Computed values

Calculations on rhombohedral PdNi₂Ge₄ (space group R-3m, No. 166) with PBEsol (remark: without LO-TO splitting) yield an ω_max(Γ) of 268 cm⁻¹.
With PBEsol, we obtain for MgZnO2 (space group P-3m1) (remark: without LO-TO splitting) an ω_max(Γ) of 645 cm⁻¹.
Calculations on SnGe3O6 (space group R3) (at 0.5 GPa) with r2SCAN+rVV10 (remark: without LO-TO splitting) yield an ω_max(Γ) of 675 cm⁻¹.
With PET-OMat-S (machine-learned potential), we obtain for tetragonal SrScAg₅ (space group I-4m2, No. 119) (remark: without LO-TO splitting) an ω_max(Γ) of 223 cm⁻¹.
Calculations on tetragonal Ba₄GeP (space group P4/mmm, No. 123) (under +3.6% shear between [110] and [001]) with MACE-MPA-0 (machine-learned potential) (remark: without LO-TO splitting) yield an ω_max(Γ) of 150 cm⁻¹.
Calculations on orthorhombic Sr₂CdSb₂ (space group Cmc2₁, No. 36) (under uniaxial strain of +1% in the [001] direction) with r2SCAN (remark: without LO-TO splitting) yield an ω_max(Γ) of 151 cm⁻¹.
With MACE-MPA-0 (machine-learned potential), we obtain for tetragonal Al₂Pd₃Zn (space group P4/mmm, No. 123) (constrained to the Mg₂Pd₃Zn lattice) (remark: doubtful: it relaxed to a cell whose proportions differ from the given one's by over 8%; without LO-TO splitting) an ω_max(Γ) of 243 cm⁻¹.
With PBEsol, we obtain for trigonal CoBi₂O₆ (space group P-31m, No. 162) (under uniaxial strain of +1.6% in the [0001] direction) (remark: doubtful: the cells may be in different spin or electronic states, so their differences needn't come from the stated change; without LO-TO splitting) an ω_max(Γ) of 477 cm⁻¹.
Calculations on rhombohedral MgCdHg₃Se₅ (space group R3m, No. 160) with r2SCAN (remark: without LO-TO splitting) yield an ω_max(Γ) of 288 cm⁻¹.
With PBEsol, we obtain for cubic ZrCdZn₂ (space group F-43m, No. 216) (remark: without LO-TO splitting) an ω_max(Γ) of 191 cm⁻¹.
With HSE06, we obtain for tetragonal TaVIr₂ (space group I-4m2, No. 119) (constrained to the TaCoIr₂ lattice) (remark: without LO-TO splitting) an ω_max(Γ) of 317 cm⁻¹.
With PBEsol, we obtain for monoclinic CsRbLi₂SnSe₄ (space group P2, No. 3) (remark: without LO-TO splitting) an ω_max(Γ) of 363 cm⁻¹.
Calculations on GeTe2 (space group Fdd2) (+1.5% biaxial strain in the (001) plane) with PBEsol (remark: without LO-TO splitting) yield an ω_max(Γ) of 248 cm⁻¹.
Calculations on tetragonal Ga₄AsPSb₂ (space group I-4, No. 82) (under uniaxial strain of +0.5% in the [100] direction) with B3LYP (remark: without LO-TO splitting) yield an ω_max(Γ) of 321 cm⁻¹.
With PBEsol, we obtain for cubic TiTe₂ (space group Fd-3m, No. 227) (remark: without LO-TO splitting) an ω_max(Γ) of 255 cm⁻¹.
Calculations on hexagonal RbKNaSb (space group P6₃mc, No. 186) with LDA (remark: without LO-TO splitting) yield an ω_max(Γ) of 158 cm⁻¹.
With r2SCAN, we obtain for MgHgGe2As4 (space group I-4) (-2.4% uniaxial strain along [001]) (remark: without LO-TO splitting) an ω_max(Γ) of 298 cm⁻¹.
With PET-OMat-S+D3(BJ) (machine-learned potential), we obtain for rhombohedral CsK₂Ag₃Sb₂ (space group R-3m, No. 166) (remark: without LO-TO splitting) an ω_max(Γ) of 199 cm⁻¹.
Calculations on rhombohedral Pb₅SSeTe₃ (space group R3m, No. 160) with r2SCAN (remark: without LO-TO splitting) yield an ω_max(Γ) of 189 cm⁻¹.
Calculations on rhombohedral ScIn₃GaN₅ (space group R3m, No. 160) (under biaxial strain of -2.25% in the (0001) plane, other dimensions fixed) with HSE06 (remark: without LO-TO splitting) yield an ω_max(Γ) of 737 cm⁻¹.
With PET-OMAD-S (machine-learned potential), we obtain for scheelite-type CaMoO₄ (space group I4₁/a, No. 88) (remark: without LO-TO splitting) an ω_max(Γ) of 863 cm⁻¹. Experimentally, CaMoO4 (I41/a) has a highest zone-centre phonon of 879 cm⁻¹ (spontaneous Raman).
With PET-OMat-S+D3(BJ) (machine-learned potential), we obtain for HfZr4S3Se7 (space group P3m1) (remark: without LO-TO splitting) an ω_max(Γ) of 323 cm⁻¹.
With PBEsol, we obtain for La2AsTe (space group R-3m) (remark: without LO-TO splitting) an ω_max(Γ) of 174 cm⁻¹.
With PET-OMat-S (machine-learned potential), we obtain for MgGeN2 (space group I-42d) (at 9 GPa) (remark: without LO-TO splitting) an ω_max(Γ) of 759 cm⁻¹.
Calculations on cubic AuAgSn (space group F-43m, No. 216) with PET-OMAD-S (machine-learned potential) (remark: without LO-TO splitting) yield an ω_max(Γ) of 140 cm⁻¹.
With PET-OMat-S (machine-learned potential), we obtain for orthorhombic Cd₃ZnTe₃S (space group Pmm2, No. 25) (under uniaxial strain of +1% in the [001] direction) (remark: without LO-TO splitting) an ω_max(Γ) of 239 cm⁻¹.
Calculations on cubic PdAlSb (space group F-43m, No. 216) with HSE06 (remark: without LO-TO splitting) yield an ω_max(Γ) of 196 cm⁻¹.
With PBEsol, we obtain for trigonal Ti₆N (space group P-31m, No. 162) (ε_biax = +1.5% in the (0001) plane) (remark: without LO-TO splitting) an ω_max(Γ) of 569 cm⁻¹.
With PBEsol, we obtain for monoclinic Ta₁₀VMo (space group C2/m, No. 12) (remark: without LO-TO splitting) an ω_max(Γ) of 220 cm⁻¹.
Calculations on α-nitrogen (N) with LDA (remark: without LO-TO splitting) yield an ω_max(Γ) of 2401 cm⁻¹. When it is measured, the highest zone-centre phonon is 2328 cm⁻¹ (Raman).
With MACE-MPA-0 (machine-learned potential), we obtain for LaCuS2 (space group P3m1) (remark: without LO-TO splitting) an ω_max(Γ) of 311 cm⁻¹.
With PBEsol, we obtain for tetragonal YCuIn₅ (space group P4/mmm, No. 123) (remark: without LO-TO splitting) an ω_max(Γ) of 174 cm⁻¹.